Calculated properties

formula & symmetry & case & functional & remark & volume [Å^3/atom] & measured \\
\hline
Al$_6$SbAs$_5$ & Cm, monoclinic & - & MACE-MPA-0 (machine-learned potential) & - & 24.8 & - \\
TaNb2Mo2Rh & I4mm & at 8 GPa & DFT-r2SCAN & - & 15.9 & - \\
ordered Hf$_{0.25}$Ti$_{0.75}$ & P4/mmm, tetragonal & - & PET-OMAD-S (machine-learned potential) & - & 17.9 & - \\
Sn$_2$Rh & I4/mcm, tetragonal & - & MACE-MPA-0 (machine-learned potential) & - & 20.1 & volume 19.25 Å³/atom (diffraction) \\
In$_2$O$_3$ (indium oxide) & C2/m, monoclinic & - & DFT-r2SCAN & - & 13.2 & In2O3 (R-3c): volume 12.61 Å³/atom (diffraction) \\
PbCd2ZnSe4 & Pm & - & DFT-PBEsol & - & 27.6 & - \\
Nb$_2$Ta$_2$CN & P3m1, trigonal & - & DFT (LDA) & - & 13.3 & - \\
ordered AlP$_{0.8}$Sb$_{0.2}$ & R3m, rhombohedral & ε$_{biax}$ = +1% in the (0001) plane & DFT-PBEsol & - & 22.3 & - \\
BiCu$_2$LaO$_2$Se$_2$ & P4mm, tetragonal & - & DFT-HSE06 & - & 17.8 & - \\
Ag$_2$RhIr$_3$Ca$_4$ & Cm, monoclinic & - & DFT-PBEsol & - & 20.8 & - \\
AuLaNaP & F-43m, cubic & - & WC & - & 22.5 & - \\
ZrCaN$_2$ & R-3m, rhombohedral & P = 4 GPa & WC & - & 12.8 & - \\
AuSr$_2$ & P-3m1, trigonal & - & SevenNet-l3i5 (machine-learned potential) & - & 44.3 & - \\
GaTi$_2$O & R3m, rhombohedral & - & DFT-HSE06 & - & 12.6 & - \\
3R-MoS2 & R3m & +3% uniaxial strain along [11-20] & rev-vdW-DF2 & - & 18.1 & unstrained MoS2 (R3m): volume 17.73 Å³/atom (diffraction) \\
Sc$_2$Sr$_2$O$_5$ & C2/m, monoclinic & P = 2.5 GPa & rigid-ion Morse (force field) & - & 13.8 & - \\
SnGaZn$_2$Ba & I4mm, tetragonal & - & DFT (LDA) & - & 22.0 & - \\
CuPt-ordered In$_{0.5}$Al$_{0.5}$P & R3m, rhombohedral & ε$_{biax}$ = -2% in the (0001) plane & DFT-HSE06 & - & 22.3 & - \\
BiScOS$_2$ & Ima2, orthorhombic & - & BLYP & - & 21.1 & - \\
RhIr$_2$ScB$_2$ & Cmmm, orthorhombic & - & DFT-r2SCAN & - & 12.8 & - \\
A-type yttrium oxide & P-3m1, trigonal & ε$_{biax}$ = +0.8% in the (0001) plane & DFT-r2SCAN & - & 13.6 & unstrained Y2O3 (Ia-3): volume 14.87 Å³/atom (diffraction) \\
CdI2-type silicon disulfide & P-3m1, trigonal & under uniaxial strain of +1% in the [11-20] direction & rev-vdW-DF2 & - & 18.3 & unstrained SiS2 (I-42d): volume 21.34 Å³/atom (diffraction) \\
Ir$_4$Mn & I4/m, tetragonal & - & DFT-HSE06 & not the ground state & 14.1 & - \\
MgPtCuPb & F-43m & - & optPBE-vdW & - & 18.6 & - \\
NiLi & Pm-3m & - & HSE12s+SOC & - & 10.9 & - \\
SnGe8Pb3 & Pmm2 & - & DFT-PBEsol & - & 28.0 & - \\
CdZn3S4 & P-43m & - & DFT-r2SCAN & - & 20.9 & - \\
Zr$_2$Hf$_2$O & P-3m1, trigonal & - & mBEEF & - & 18.4 & - \\
CdZnSrGeSi & C2, monoclinic & - & SOGGA & - & 20.7 & - \\
B1 gallium nitride & - & ε$_{biax}$ = +4.5% in the (110) plane & DFT-r2SCAN & - & 10.1 & unstrained GaN (P63mc): volume 11.52 Å³/atom (diffraction) \\
Cd$_2$Pd & I4/mcm, tetragonal & - & rSCAN & - & 19.8 & - \\
GaFe$_3$ & Immm, orthorhombic & under uniaxial strain of -1% in the [010] direction & DFT-PBEsol & - & 11.6 & unstrained GaFe3 (Pm-3m): volume 12.45 Å³/atom (diffraction) \\